DFT results

Calculations on Ba₂CN₂F₂ (P3̄m1) with DFT-r2SCAN yield a mean atomic volume of 20.1 A^3/atom. Calculations on Hf₃TiCN₃ (Pmmm) with r2SCAN+SOC yield a mean atomic volume of 11.4 A^3/atom. With PET-OMat-S (machine-learned potential), we obtain for CsK₂Rb₂F₅ (C2/m) (-1% uniaxial strain along [001]) a mean atomic volume of 23.0 A^3/atom. Calculations on ScAlO3 (R-3) with r2SCAN+D3(BJ)-ATM yield a mean atomic volume of 10.0 A^3/atom. In the lab, ScAlO3 (Pnma) shows a volume of 9.30 Å³/atom (diffraction). Calculations on TeOF₂ (P1) with HSE06+D3(BJ) yield a mean atomic volume of 15.9 A^3/atom. Experimentally, TeOF2 (P21) has a volume of 15.07 Å³/atom (diffraction). Calculations on InSbSeTe₂ (C2/m) (+2% uniaxial strain along [010]) with BEEF-vdW yield a mean atomic volume of 32.9 A^3/atom. Calculations on NbFeNiIn (Imm2) with DFT-r2SCAN yield a mean atomic volume of 14.8 A^3/atom. With rVV10, we obtain for BiAsSe (C2/m) (at 0.5 GPa) a mean atomic volume of 28.6 A^3/atom. Calculations on HfTiZnIn (P4mm) with DFT-r2SCAN yield a mean atomic volume of 18.3 A^3/atom. Calculations on YZrTi₂P₂ (I4mm) with DFT-HSE06 yield a mean atomic volume of 17.5 A^3/atom. Calculations on CrAu₃ (Pm3̄m) with DFT-PBEsol yield a mean atomic volume of 16.5 A^3/atom. Calculations on Ag2ZnSiS2Se2 (C2) with MACE-MPA-0 (machine-learned potential) yield a mean atomic volume of 23.2 A^3/atom. Calculations on InPd₂Cu (Fm3̄m) with MS0 yield a mean atomic volume of 15.0 A^3/atom. Calculations on SrZrAs₂O₈ (C2/m) with DFT-PBEsol yield a mean atomic volume of 15.0 A^3/atom. Calculations on CoPt₃O₆ (Cmmm) with LDA+U (remark: not the ground state) yield a mean atomic volume of 10.8 A^3/atom. Calculations on MoRuHg (I4mm) with LAK yield a mean atomic volume of 17.9 A^3/atom. With r2SCAN+D3(BJ)-ATM, we obtain for Cs₄BeSb₂ (R3̄m) a mean atomic volume of 49.8 A^3/atom. Calculations on Cu₂Tl₂STe₃ (C2) with DFT-r2SCAN yield a mean atomic volume of 29.0 A^3/atom. Calculations on Ba2PtAgN (P4/mmm) with DFT-HSE06 yield a mean atomic volume of 25.9 A^3/atom. With DFT (LDA), we obtain for CaIrO3-type MgGeO₃ a mean atomic volume of 9.0 A^3/atom. In the lab, MgGeO3 (C2/c) shows a volume of 10.88 Å³/atom (293 K, diffraction). With DFT-r2SCAN, we obtain for Sc2ZrIn (P4/mmm) a mean atomic volume of 23.1 A^3/atom. With DFT (LDA), we obtain for Be₃ZnS₃Se (R3m) a mean atomic volume of 15.7 A^3/atom. With DFT (LDA), we obtain for NaBaSb (P4/nmm) a mean atomic volume of 33.0 A^3/atom. With PET-OMat-S (machine-learned potential), we obtain for In₂BAl₂Sb₅ (Imm2) a mean atomic volume of 29.8 A^3/atom.